First-principles data

HSE06 hybrid DFT gives MoRu₃Cu₂ (#123) a V/N of 13.3 Å³/atom.

DFT (PBEsol) gives La2Al3Ge (P-6m2) a V/N of 23.8 Å³/atom.

DFT (PBEsol) predicts that CuScSi₂O₆ (#155) has a V/N of 8.5 Å³/atom.

WC gives Cu₂GaAlSe₄ (#121) a V/N of 21.6 Å³/atom.

SCAN predicts that NbCo₂Cu (#225) (ε_biax = +0.75% in the (001) plane) has a V/N of 12.1 Å³/atom.

DFT (PBEsol) gives TiWRu₆ (#123) a V/N of 13.9 Å³/atom.

DFT-LDA predicts that Ni5SbTe2 (I4/mmm) (at 4 GPa) has a V/N of 15.2 Å³/atom.

OFR2 predicts that HfWO₄ (#65) has a V/N of 11.8 Å³/atom.

SOGGA11 gives K2SrSiO4 (I-42m) a V/N of 20.0 Å³/atom.

HSE06 hybrid DFT gives Cd₅S₄Se (#8) (uniaxial strain ε = +4.5% along [010]) a V/N of 26.4 Å³/atom.

PET-OMAD-S (machine-learned potential) predicts that Na₂ZnSiS₂Se₂ (#42) has a V/N of 24.0 Å³/atom.

DFT (PBEsol) predicts that Ta₃Nb₃C₄ (#38) has a V/N of 11.8 Å³/atom.

DFT-LDA gives GaB₂NAs₂ (#156) a V/N of 12.8 Å³/atom.

rSCAN predicts that LuYInGa (#99) has a V/N of 23.7 Å³/atom.

HSE06 hybrid DFT gives Ti₄NiPd (#123) a V/N of 15.1 Å³/atom.

PET-OMat-S (machine-learned potential) gives ZrCuAl₂ (#63) a V/N of 16.4 Å³/atom.

AM05 predicts that Heusler YAg₂In has a V/N of 20.4 Å³/atom. Measurements on it find a volume of 20.66 Å³/atom (diffraction).

r2SCAN meta-GGA predicts that orthorhombic CoP has a V/N of 11.2 Å³/atom. As measured, it has a volume of 11.66 Å³/atom (diffraction).

r2SCAN meta-GGA gives TlGaAl₃As₅ (#44) a V/N of 24.2 Å³/atom.

r2SCAN meta-GGA gives PbSnO3 (R-3) (at 3 GPa) a V/N of 15.7 Å³/atom. As measured, PbSnO3 (Fd-3m) at ambient pressure has a volume of 15.39 Å³/atom (diffraction).

MS-B86bl predicts that MgHg₄Se₂Te₃ (#119) has a V/N of 32.5 Å³/atom.

MS-PBEl gives NbRh₃Ga₂ (#123) a V/N of 14.2 Å³/atom.

r2SCAN meta-GGA predicts that Y3AlN (Pm-3m) has a V/N of 21.7 Å³/atom.

optPBE-vdW gives Na₃HgF₆ (#146) (under an applied pressure of 4 GPa) a V/N of 13.8 Å³/atom.

HSE06 hybrid DFT gives Mg₄CuZn (#97) a V/N of 19.1 Å³/atom.

r2SCAN-L gives Au₂HgGeS₂Te₂ (#42) a V/N of 27.7 Å³/atom.

DFT (PBEsol) gives Ta₂CrMn₂Fe (#12) a V/N of 12.8 Å³/atom.

HSE06 hybrid DFT gives Cu3Ti (Fm-3m) a V/N of 12.9 Å³/atom.

HSE12s+SOC predicts that WPd2In (P4/mmm) has a V/N of 16.0 Å³/atom.

SevenNet-l3i5 (machine-learned potential) gives BaMgAl3 (I-4m2) (+1% uniaxial strain along [100]) a V/N of 25.3 Å³/atom.

DFT (PBEsol) predicts that Au₃Cu₅ (#65) (under an applied pressure of 6 GPa) has a V/N of 13.1 Å³/atom.

HSE06+D3(BJ) predicts that SbGaSe₂Te (#8) (remark: doubtful: it relaxed to a cell whose proportions differ from the given one's by over 8%) has a V/N of 24.7 Å³/atom.